DFT results

C4 Nb1 W3 (Imm2), +1.5% (100) biaxial strain / PBE / cell volume per atom: 11.0 Å³/atom
As1 Br1 V1 (Cmmm), pressure: 2 GPa / PBEsol / net spin moment: 0.00 μB per atom
Cd2 Sn1 Ti12 Tl1 (P-6m2) / r2SCAN / DOS within ~0.4 eV of EF: 1.136 states/eV per atom
HfTaV4 (R-3m), -1.5% biaxial strain in the (11-20) plane / PET-MAD-S 1.6 (machine-learned potential) / cell volume per atom: 15.4 Å³/atom
Ge7Si (Pmm2), -1.5% biaxial strain in the (100) plane / PBEsol / unit cell dimension a: 4.032 Å / length of lattice vector b: 7.877 Å / unit-cell edge length c: 5.559 Å / theoretical density: 5.046 g/cc / avg. NN distance rNN: 2.411 Å / minimum first-shell coordination distance d_min of Si: 2.385 Å
Ga4 Na1 (I4/mmm) / LDA / DOS within ~0.2 eV of EF: 0.222 states/eV per atom
B3 Ga2 P5 (Imm2), +1.2% uniaxial strain parallel to [001] / PBEsol / E(ε) − E(0): 1.325 meV/atom / uniaxial normal stress (compression negative): 2.441 GPa
Al1 As1 Bi1 In1 (P3m1) / r2SCAN / cell volume per atom: 30.0 Å³/atom
ordered In0.875Al0.125As (Pmm2), +4.5% (001) biaxial strain / r2SCAN / unit cell dimension a: 4.474 Å / length of lattice vector b: 8.952 Å / unit-cell edge length c: 11.49 Å / theoretical density: 5.161 g/cc / avg. NN distance rNN: 2.632 Å / minimum first-shell coordination distance d_min of As: 2.515 Å
Ge1 O4 Zr1 (Cmmm) / PW91 / calculated direct band gap: 1.440 eV
Ca1 F2 Hf1 O2 (R3m), -0.8% uniaxial strain parallel to [11-20] / PET-OMAD-S (machine-learned potential) / cell volume per atom: 12.0 Å³/atom
w-AlN, -4.5% axial strain along [11-20] at fixed cross-section / revPBE+D3 (remark: doubtful: it includes the strain energy of another functional's geometry) / E(ε) − E(0): 6.739 meV/atom
beta-CsSnI3 / PBEsol (remark: doubtful: it includes the strain energy of another functional's geometry) / E_f: -1.13 eV per atom
Cd1 Te1 (P63/mmc) / PET-MAD-S 1.6 (machine-learned potential) / E_f: -0.39 eV per atom [measured: Cd1 Te1 (F-43m): formation enthalpy -100.7 kJ/mol (298.15 K, calorimetry)]
Al2TeSe, sheet, +2% biaxial strain in its plane / PBE0@PBE / calculated direct band gap: 3.090 eV
Mg1 Si2 (P-3m1) / PBE / calculated energy gap: 0.00 eV
C6 Si5 V1 (P-4m2), pressure: 5 GPa / PBE / cell volume per atom: 10.5 Å³/atom
ordered CdS0.5Se0.5 (P-4m2), P-4m2 ordering, 67% unlike pairs / PBEsol / calculated energy gap: 0.65 eV
Ba2 Bi1 O6 Ta1 (P4/mmm) / r2SCAN / E_f: -2.60 eV per atom
ordered Sc0.5Al0.5N (P4/mmm), -2% uniaxial strain parallel to [100] / B3LYP / calculated energy gap: 2.16 eV
InGaP2 (Cm), +0.75% uniaxial strain along [100] / PET-OMat-S (machine-learned potential) / E(ε) − E(0): 0.456 meV/atom / uniaxial normal stress (compression negative): 0.791 GPa
Br1 Cu1 Te2 (P21/c), same cell size and shape as CuTe2I / HSEsol / calculated energy gap: 1.43 eV [measured: unstrained Br1 Cu1 Te2 (P21/c): optical gap 1.2 eV (single crystal, 298 K, spectral reflectance)]
cubic Ni4N, +1% (110) biaxial strain / LDA (VWN) / DOS within ~0.2 eV of EF: 1.588 states/eV per atom / spin polarization ratio near the Fermi energy: -40.41 % / maximum local spin moment: 0.595 μB
TiVSi4 (Amm2), +3.6% biaxial strain in the (001) plane / rSCAN / DOS within ~0.2 eV of EF: 0.459 states/eV per atom
cubic perovskite LaAlO3, +1.5% (001) biaxial strain / LDA / lowest optical phonon frequency at Γ (imaginary shown as negative): 141.1 1/cm
ordered InP0.6As0.4 (Cm) / PET-OMAD-S (machine-learned potential) (remark: without LO-TO splitting) / highest phonon wavenumber at q = 0 (without LO–TO splitting): 322 1/cm
ordered Sn0.5Ge0.5Se0.5Te0.5, free-standing 2D crystal, in-plane uniaxial ε = +1.6%, ⊥ shortest lattice translation, other dimensions kept constant / HSE06@PBE (remark: doubtful) / EA: 3.10 eV
Al3 As1 P2 (I-4m2) / HSE06 / calculated direct band gap: 2.609 eV
As1 In3 P1 Sb1 (Cm), -1.2% (001) biaxial strain / PBE / d_max from P to its first coordination shell: 2.626 Å / (001) out-of-plane strain: 1.055 %
Al1 Ga1 N1 P1 (Pmm2), +1% (010) biaxial strain / MACE-MPA-0 (machine-learned potential) / cell volume per atom: 15.5 Å³/atom
Pb2PTaO6 (Amm2) / PBE / hole eff. mass (directional harmonic avg.): 0.874 mₑ
In1 P1 S4 (I-4), ε_biax = +2% in the (001) plane, all other strains zero / PBE / calculated direct band gap: 2.466 eV [measured: unstrained In1 P1 S4 (I-4): band gap 3.44 eV]